First-principles data

K2AuFeH6 in P4/mmm | GGA-PBEsol | lowest optical phonon at the zone centre (negative if imaginary) 65.25 cm⁻¹
ZrSnS2Se2 in Pm | r2SCAN+rVV10 | theoretical band gap 0.00 eV
Ba2TiRuO6 in Fm-3m, shear strain of +3% between the [110] and [001] directions | GGA-PBE | mean distance to the nearest neighbour 2.166 Å | shortest distance from Ba to its first shell of neighbours 2.814 Å | longest distance from Ba to its first shell of neighbours 2.876 Å
WSTe in R3m, under biaxial strain of +0.5% in the (0001) plane | PBE+D3(BJ) (remark: without LO-TO splitting) | highest zone-center phonon 390 cm⁻¹
ordered Ge0.5Si0.5O2 in Pmma | PBE+D3 (remark: doubtful: it includes the strain energy of another functional's geometry) | formation energy -2.03 eV per atom
MnFePdNi5 in Immm, under biaxial strain of +1.2% in the (010) plane | GGA-PBEsol | lattice constant a 5.118 Å | lattice constant b 5.021 Å | lattice constant c 7.185 Å | density 9.186 g/cm³ | mean distance to the nearest neighbour 2.510 Å | shortest distance from Ni to its first shell of neighbours 2.510 Å
MgCdSSe in Pmm2, -2% biaxial strain in the (001) plane | PET-OMAD-S (machine-learned potential) | volume 25.0 Å³ per atom
cubic TiC, ε_[001] = +1%, uniaxial | MACE-MPA-0 (machine-learned potential) (remark: without LO-TO splitting) | highest zone-center phonon 462 cm⁻¹
Mg2CdZnO4 in P3m1, P3m1-ordered, unlike-pair fraction 40% | GGA-PBE | energy relative to the P3m1 order with 20% unlike pairs -0.540 meV/atom
IrRh4Al5 in P4/m | PET-OMat-S (machine-learned potential) (remark: without LO-TO splitting) | highest zone-center phonon 366 cm⁻¹
altaite (PbTe) | LDA (remark: without LO-TO splitting) | highest zone-center phonon 25 cm⁻¹; vs measured: highest zone-centre phonon = 31.7 cm⁻¹ (a transverse optical mode, at 300 K)
Lu2Mn2O5 in Pbam | r²SCAN | magnetic moment 0.00 μB per atom
K2HfF6 in C2/c, +1% biaxial strain in the (001) plane | GGA-PBEsol (remark: doubtful) | electron effective mass 2.21 electron masses
LiAgB2Si2 in P-3m1 | PET-OMat-S (machine-learned potential) | elastic constant C11 223.9 GPa | elastic constant C12 119.7 GPa | elastic constant C13 16.15 GPa | elastic constant C33 103.6 GPa | elastic constant C44 -86.77 GPa
CoZnO2 in R-3m, started as R-3m | rigid-ion Morse (force field) | volume 9.3 Å³ per atom
TiSiO4 in F-43m, under biaxial strain of +1.5% in the (001) plane | LDA+U | volume 20.7 Å³ per atom
InSrN in P42/mmc, with the lattice vectors of LiSrN | PET-MAD-S 1.6 (machine-learned potential) | elastic constant C44 68.04 GPa | Poisson's ratio (Hill average) 0.279 | longitudinal speed of sound in a polycrystal 5.888 km/s | transverse speed of sound in a polycrystal 3.260 km/s | elastic Debye temperature 412.4 K
AuNiSe2 in Amm2, under an applied pressure of 4.5 GPa | GGA-PBEsol | density of states within about 0.4 eV of the Fermi level 0.680 states/eV per atom
AlPO4 in I-4, -2% biaxial strain in the (001) plane | HSE06@PBE | theoretical band gap 7.77 eV; vs measured: unstrained AlPO4 (phase not stated): optical gap = 8.1 eV
GaN, under biaxial strain of +0.8% in the (10-10) plane | GGA-PBE | lattice constant c 5.286 Å | density 5.842 g/cm³ | mean distance to the nearest neighbour 1.971 Å | shortest distance from Ga to its first shell of neighbours 1.971 Å | longest distance from Ga to its first shell of neighbours 1.987 Å | strain normal to the (10-10) plane -0.461 %; vs measured: unstrained GaN (hexagonal, P63mc): a = 3.189, c = 5.182 Å (300 K); unstrained GaN (wurtzite, P63mc): density = 6.1 g/cm³ (300 K)
Y2Ga2AlN5 in I-4m2 | PET-OMAD-S (machine-learned potential) | formation energy -1.01 eV per atom
Ni3Fe in R-3m | GGA-PBEsol | lattice constant a 2.460 Å | lattice constant c 24.19 Å | density 9.115 g/cm³ | mean distance to the nearest neighbour 2.460 Å
ordered W0.6Mo0.4N in Cm, under biaxial strain of -1% in the (100) plane | r²SCAN | volume 10.0 Å³ per atom
Mn3IrP in P-4m2 | GGA-PBE | formation energy 0.15 eV per atom
Mg16GdAl12 in R3m | PBE+U | magnetic moment 0.25 μB per atom
NaCl-type SnSb | PET-MAD-S 1.6 (machine-learned potential) | longitudinal speed of sound in a polycrystal 3.807 km/s | transverse speed of sound in a polycrystal 2.168 km/s | elastic Debye temperature 234.3 K; vs measured: SnSb (rhombohedral, incommensurately modulated superlattice, R-3m): Debye temperature = 208 K (calorimetric, specific heat)
PdAuPb4 in I422, under biaxial strain of +2.4% in the (001) plane | GGA-PBEsol | density of states within about 0.2 eV of the Fermi level 0.462 states/eV per atom
2H-CuAlO2 in P63/mmc, -4.5% uniaxial strain along [0001] | GGA-PBEsol | lowest optical phonon at the zone centre (negative if imaginary) 37.93 cm⁻¹
ZrPtS4, sheet, -2% uniaxial strain in its plane, at right angles to a shortest lattice vector | SevenNet-0 (machine-learned potential) (remark: without LO-TO splitting) | highest zone-center phonon 317 cm⁻¹
AgAuGa2O4 in P-6m2 | GGA-PBEsol (remark: doubtful) | density of states within about 0.2 eV of the Fermi level 0.056 states/eV per atom
Co3Zn2O8 in P63mc, under biaxial strain of +1% in the (0001) plane | GGA-PBEsol | magnetic moment 0.23 μB per atom
ordered Sc0.5Al0.5N in P3m1, with the lattice vectors of GaAlN2 | r²SCAN | lowest optical phonon at the zone centre (negative if imaginary) 185.8 cm⁻¹ | mean electronic relative permittivity 5.386 | long-wavelength refractive index (mean over directions) 2.321 | birefringence (extraordinary less ordinary index) -0.041